DFT results

* tungstenite (S$_{2}$W) [P6$_{3}$/mmc]: PBEsol calculated lowest direct band-gap energy E$_{dir}$ 1.783 eV [experiment: smallest direct gap 1.97 eV (spectroscopic ellipsometry)]
* ordered Mg$_{0.25}$Cd$_{0.75}$O [Amm2], (010) facet, 13.0 Å slab: PBE calculated lowest direct band-gap energy E$_{dir}$ 0.557 eV
* delta-GaSe [P6$_{3}$mc], freestanding sheet, layer number N = 1: HSE06@PBE calculated lowest direct band-gap energy E$_{dir}$ 2.938 eV [experiment: GaSe (P63mc): band gap 3.0 eV (film, 2 layers, 77 K, scanning tunnelling spectroscopy)]
* GaInSSe [R3m]: LDA calculated lowest direct band-gap energy E$_{dir}$ 0.512 eV
* 2H-S$_{2}$Sn [P$\bar{3}$m1], freestanding sheet, 5L: HSE06@PBE calculated lowest direct band-gap energy E$_{dir}$ 2.469 eV [experiment: bulk S2Sn (CdI2 type, P-3m1): smallest direct gap 2.88 eV (single crystal, forbidden direct transitions, optical absorption)]
* ordered Si$_{0.5}$Ge$_{0.5}$ [C2/m]: HSE06@PBE calculated lowest direct band-gap energy E$_{dir}$ 1.402 eV
* SnPtS4 [C2/m]: PBE+D3(BJ) calculated lowest direct band-gap energy E$_{dir}$ 1.266 eV
* diaspore (AlHO$_{2}$), (010) facet, 4.3 Å slab: PBE calculated lowest direct band-gap energy E$_{dir}$ 3.902 eV
* hafnon (HfO$_{4}$Si), (110) facet, 11.6 Å slab: PBE0@PBE calculated lowest direct band-gap energy E$_{dir}$ 7.159 eV
* ThCl4 [I41/amd], (110) surface, 17.9 Å film: PBEsol calculated lowest direct band-gap energy E$_{dir}$ 3.714 eV
* K$_{3}$S$_{4}$Sb [I$\bar{4}$3m], (001) facet, 15.3 Å slab: PBEsol calculated lowest direct band-gap energy E$_{dir}$ 2.128 eV
* Si, (111) facet, H-capped slab of thickness 15.8 Å: PBEsol calculated lowest direct band-gap energy E$_{dir}$ 1.544 eV [experiment: bulk Si (diamond, Fd-3m): smallest direct gap 3.4 eV (approximate)]
* CdSSeZn [R3m]: PBEsol calculated lowest direct band-gap energy E$_{dir}$ 0.514 eV [experiment: Cd0.5Zn0.5S0.5Se0.5 (wurtzite, P63mc): band gap 2.45 eV (film, 300 K, optical transmission)]
* GaSb, (110) facet, 4.3 Å slab: LDA calculated lowest direct band-gap energy E$_{dir}$ 1.235 eV [experiment: bulk GaSb (sphalerite, F-43m): band gap 0.7 eV]
* GaP [R$\bar{3}$m]: PBE0@PBE calculated lowest direct band-gap energy E$_{dir}$ 2.516 eV [experiment: GaP (F-43m): smallest direct gap 2.78 eV (298 K, at zone centre)]
* GaIn$_{2}$Sb$_{3}$ [Imm2], (010) facet, 20.3 Å slab: LDA (remark: doubtful: the gap is so narrow that the bands may be crossed or inverted) calculated lowest direct band-gap energy E$_{dir}$ 0.064 eV